Calculated properties

| crystal | space group | method | remark | result | measured |
|---|---|---|---|---|---|
| Ba5Nb4O15 | P-3m1 | HSE06 | - | computed least direct gap 4.26 eV; computed band gap with spin-orbit coupling 4.23 eV; density 6.28 g/cm³; energy above competing phases -21 meV/atom | smallest direct gap = 3.9 eV (powder, diffuse reflectance), band gap = 3.8 eV |
| hexagonal LaCuO2 | P63/mmc | HSE06 | - | computed least direct gap 3.94 eV | - |
| trigonal DySi3O | P-3m1 | HSE06 | 4f levels left out | computed least direct gap 1.63 eV | - |
| Ga4Sb3As | P-43m | HSE06 | - | computed least direct gap 0.71 eV; computed band gap with spin-orbit coupling 0.25 eV | GaAs0.25Sb0.75 (alloy, F-43m): band gap = 0.68 eV (polycrystal, 300 K, optical) |
| cubic phosphorus(III) fluoride | P213 | HSE06 | - | computed least direct gap 7.57 eV | - |
| monoclinic PtSnO4 | C2/m | HSE06 | - | computed least direct gap 3.14 eV | - |
| trigonal disodium sulfite | P-3 | HSE06+D3 | - | computed least direct gap 6.82 eV; density 2.79 g/cm³; energy above competing phases 70 meV/atom | density = 2.633 g/cm³ |
| OsTe2 | Pa-3 | HSE06 | - | computed least direct gap 0.55 eV | - |
| rhombohedral BiAsTe3 | R3m | HSE06 | - | computed least direct gap 0.77 eV | - |
| tetragonal barium zirconium oxide | I4/mcm | HSE06 | - | computed least direct gap 4.73 eV; density 6.23 g/cm³; energy above competing phases -48 meV/atom | BaZrO3 (cubic perovskite, Pm-3m): smallest direct gap = 5.3 eV (Γ-Γ); BaZrO3 (cubic, Pm-3m): density = 6.26 g/cm³ (theoretical density) |
| monoclinic gallia | - | HSE06 | - | computed least direct gap 4.17 eV; computed band gap with spin-orbit coupling 4.17 eV; density 5.91 g/cm³; energy above competing phases -315 meV/atom | smallest direct gap = 4.9 eV (β, ARPES), band gap = 4.7 eV (β, approximate), density = 5.88 g/cm³ (β, X-ray density) |
| PtSiP | P21/c | HSE06 | - | computed least direct gap 1.02 eV | - |
| tetragonal lead(II) chromate | I41/a | HSE06 | - | computed least direct gap 2.76 eV | PbCrO4 (monazite, monoclinic P21/n, P21/c): band gap = 2.3 eV (optical absorption) |
| hexagonal thorium disulphide | P63/mmc | HSE06 | - | computed least direct gap 1.92 eV | - |
| rhombohedral tin hexathiohypodiphosphate | R-3 | HSE06+D3 | - | computed least direct gap 2.26 eV; density 3.56 g/cm³; energy above competing phases 74 meV/atom | Sn2P2S6 (Pc): density = 3.54 g/cm³ (298 K) |
| orthorhombic SrBe2Si2O7 | Pmn21 | r2SCAN | - | computed least direct gap 6.70 eV | - |